Simulation summary

## ordered BeZnTe0.5Se1.5 [Pm, no. 6]
GGA-PBEsol results
atomic volume: 20.8 A^3/atom

## chalcopyrite CdSiAs2, +2% biaxial strain in the (100) plane, other dimensions held
HSE results
calculated band gap Eg: 1.14 eV
experiment: unstrained CdSiAs2 (I-42d): band gap 1.6 eV

## rhombohedral Sb, +1% biaxial strain in the (11-20) plane, other dimensions held
SevenNet-l3i5 (machine-learned potential) results
E(ε) − E(0): 1.688 meV atom⁻¹
half-trace of the in-plane stress tensor (compression negative): 0.821 GPa

## Sn2Si3C3 [Pm, no. 6], -0.5% biaxial strain in the (100) plane
GGA-PBEsol results
calculated band gap Eg: 0.00 eV

## α-B [R-3m]
GGA-PBEsol results
atomic volume: 7.1 A^3/atom
experiment: volume 7.32 Å³/atom (diffraction)

## AgPt2Pd2Ca [Imm2, no. 44]
GGA-PBEsol results
remark: without LO-TO splitting
maximum zone-center phonon frequency (no LO-TO splitting): 282 cm-1

## ordered GaP0.25As0.25Sb0.5 [Amm2, no. 38]
r²SCANh results
calculated band gap Eg: 0.81 eV

## NiCo4 [Immm, no. 71], +2.4% biaxial strain in the (100) plane, other dimensions held
PET-OMat-S (machine-learned potential) results
lowest ω_opt(Γ) (< 0 if imaginary): 105.8 cm-1

## Mo2InC [P-6m2]
GGA-PBEsol results
ρ(300 K): 31.9 micro-ohm cm

## Ta4Nb3 [P6/mmm], -2.4% biaxial strain in the (0001) plane
MACE-MPA-0 (machine-learned potential) results
E(ε) − E(0): 26.69 meV atom⁻¹
half-trace of the in-plane stress tensor (compression negative): -10.18 GPa

## Ga3TeSe2 [Cm, no. 8], +1% biaxial strain in the (001) plane, other dimensions held
r²SCAN+D3(BJ) results
average nearest-neighbor distance: 2.476 Å
shortest Te–neighbor distance in the first coordination shell: 2.634 Å
longest Te–neighbour distance in the first coordination sphere: 2.659 Å

## TlK2CsCl4 [P2/m, no. 10], +2.4% biaxial strain in the (001) plane
r²SCAN+SOC results
E(ε) − E(0): 2.381 meV atom⁻¹
half-trace of the in-plane stress tensor (compression negative): 0.454 GPa

## ordered Sc0.2Ga0.8N [I-4m2, no. 119]
B3PW91 results
calculated band gap Eg: 3.34 eV

## ZnSb2 [I4122, no. 98]
r²SCAN results
DOS within ~0.2 eV of EF: 0.065 states/eV per atom

## ordered BaSe0.25Te0.75 [Cmmm, no. 65], -1.6% biaxial strain in the (001) plane
DFT-LDA results
calculated Eg^dir: 1.471 eV

## Hf4Al3 [P6/mmm]
r²SCAN results
ΔEf: -0.45 eV atom⁻¹